DFT results

KHTeO3 (P-1) was studied in HSEsol, where its calculated direct band gap equals 4.714 eV.
Ca4N2Se (Cmcm) (external pressure of 10 GPa) was studied in r2SCAN, where its calculated direct band gap equals 1.485 eV.
Within HSE03, SbOBr (P4/nmm) is found to have a calculated direct band gap of 2.901 eV and an optical transition energy (median) of 6.000 eV.
Within HSE06, Cs3SbO4 (Imm2) (in the unit cell of Cs3BiO4) is found to have a calculated direct band gap of 4.257 eV.
In experiments on unstrained V2Sr3O8 (R-3m), the band gap is 3.45 eV (powder, 295 K, UV-visible diffuse reflectance). palmierite-type V2Sr3O8 (+1.5% uniaxial strain parallel to [1-100]) was studied in HSE06, where its calculated direct band gap equals 5.418 eV.
Measurements on Sb2S2Se (alloy, Pnma) find a band gap of 1.42 eV (film, optical transmission). Sb2S2Se (Immm) was studied in HSE06, where its calculated direct band gap equals 0.334 eV.
Sc6S2Se2Te5 (C2/m) (external pressure of 1 GPa) was studied in HSE06+D3, where its calculated direct band gap equals 1.378 eV.
Within MS-PBEl, Pt2SnS4Se2 (P3m1) is found to have a calculated direct band gap of 1.174 eV.
Experimentally, In0.5Al0.5P (zincblende random alloy, F-43m) has a smallest direct gap of 2.6 eV (film, low-temperature optical absorption). Within SCAN, AlInP2 (P-4m2) (external pressure of 2 GPa) is found to have a calculated direct band gap of 2.133 eV.
Experimentally, ZrBaO3 (cubic perovskite, Pm-3m) has a smallest direct gap of 5.3 eV (Γ-Γ). Within GLLB-SC, ZrBaO3 (I4/mcm) is found to have a calculated direct band gap of 6.211 eV.
BaLi4Sb2 (R-3m) was studied in evGW0@r2SCAN, where its calculated direct band gap equals 1.948 eV and its optical transition energy (median) equals 4.214 eV.
Within PBE0-1/3, GaAu2AsSe4 (I-4) (in the unit cell of Ag2GaAsSe4) is found to have a calculated direct band gap of 2.368 eV and an optical transition energy (median) of 4.292 eV.